SnCaO2 (space group P4mm) was studied in mBJ (remark: doubtful: the gap is so narrow that the bands may be crossed or inverted), where its calculated minimum direct band gap equals 0.094 eV.
Within PBE+D3, ordered Cd0.25Hg0.25Zn0.5S (space group P3m1) (+1% biaxial strain in the (0001) plane) is found to have a calculated minimum direct band gap of 0.730 eV.
Within HSE06@PBE, ordered Cd0.5Zn0.5PS3 (space group C2) (+1% biaxial strain in the (001) plane) is found to have a calculated minimum direct band gap of 3.389 eV.
Within GW (G0W0@PBE), ordered Sn0.5Ge0.25Si0.25O2 (space group Pm) (+1% biaxial strain in the (001) plane) is found to have a calculated minimum direct band gap of 2.647 eV.
2H-AlCuO2 (+1% biaxial strain in the (0001) plane) was studied in vdW-DF-C09, where its calculated minimum direct band gap equals 2.653 eV.
Within GW (G0W0@PBEsol), MoW2O6 (space group P3m1) is found to have a calculated minimum direct band gap of 2.049 eV.
Within GGA-PBE, TiSnO3 (space group Amm2) (at 2.5 GPa) is found to have a calculated minimum direct band gap of 1.970 eV.
HfPtS4 (space group P2/m) (-1% biaxial strain in the (100) plane) was studied in PBE0@PBE, where its calculated minimum direct band gap equals 2.376 eV.
Within LDA, SiO2 (space group P6222) is found to have a calculated minimum direct band gap of 5.688 eV. As measured, SiO2 (P42/mnm) has an optical gap of 8.75 eV (single crystal, 290 K, optical absorption threshold).
TaTiScO6 (space group P42nm) was studied in GGA-PBE, where its calculated minimum direct band gap equals 2.374 eV.
SbBO3 (space group P21/m) was studied in HSE06@PBE, where its calculated minimum direct band gap equals 5.452 eV.
TiOF2 (space group P4/mmm) (at 3 GPa) was studied in GW (G0W0@LDA), where its calculated minimum direct band gap equals 4.254 eV.
Within PBE0@PBE, Mg6S4TeSe (space group P3) is found to have a calculated minimum direct band gap of 4.333 eV.
A sheet of Sb2SSeTe was studied in HSE06@PBE, where its calculated minimum direct band gap equals 1.565 eV.
Within GGA-PBE, K3SbNb2O9 (space group P4/mmm) is found to have a calculated minimum direct band gap of 1.568 eV.
Within GGA-PBE, ZrGeO4 (space group P-4m2) is found to have a calculated minimum direct band gap of 0.996 eV.
Within rSCAN, CaO is found to have a calculated minimum direct band gap of 4.628 eV. Experiment gives it a smallest direct gap of 6.88 eV (NaCl structure, 2 K, at X).
LuBaLiTeO6 (space group F-43m) (on the lattice of LiBaPrTeO6) was studied in HSE03, where its calculated minimum direct band gap equals 3.998 eV.
CdCaF4 (space group P4/mmm) was studied in GW (G0W0@PBE), where its calculated minimum direct band gap equals 7.111 eV.
Within PBEsol0, B2NP (space group R3m) is found to have a calculated minimum direct band gap of 2.964 eV.
cubic perovskite ZnRbF3 (+1% biaxial strain in the (111) plane) was studied in GW (G0W0@PBE), where its calculated minimum direct band gap equals 7.775 eV.
AgNO2 (space group Imm2) (+1.2% uniaxial strain along [100]) was studied in LDA, where its calculated minimum direct band gap equals 1.295 eV.
GaBPSb (space group P3m1) (+0.8% biaxial strain in the (10-10) plane) was studied in HSE06@PBE, where its calculated minimum direct band gap equals 1.568 eV.
Within GGA-PBE, ordered Ga0.5Al0.5As0.5Sb0.5 (space group R3m) is found to have a calculated minimum direct band gap of 0.204 eV.
ordered Ga0.875Al0.125N (space group Cm) (-0.5% uniaxial strain along [010]) was studied in HSE06@PBE, where its calculated minimum direct band gap equals 3.210 eV.
Within GGA-PBEsol, ordered Ge0.5Si0.5O2 (space group P21/c) is found to have a calculated minimum direct band gap of 2.980 eV.
Within GGA-PBE, an atomically thin sheet of W2HfS3Se3 (+1% biaxial strain in its plane) is found to have a calculated minimum direct band gap of 0.531 eV.
Within r2SCANh, GeSi2 (space group Imm2) (at 2 GPa) is found to have a calculated minimum direct band gap of 1.723 eV.
Within GFN1-xTB (tight binding), rock-salt CuCl is found to have a calculated minimum direct band gap of 1.769 eV. Experimentally, CuCl (F-43m) has a band gap of 3.4 eV.
CdMgAsCl (space group P3m1) was studied in HSE, where its calculated minimum direct band gap equals 0.355 eV.
Within HSE06@PBE, Sn2SSe3 (space group P-3m1) is found to have a calculated minimum direct band gap of 1.639 eV.
TiSiC2 (space group P3m1) (-2% uniaxial strain along [0001]) was studied in optB88-vdW, where its calculated minimum direct band gap equals 1.477 eV.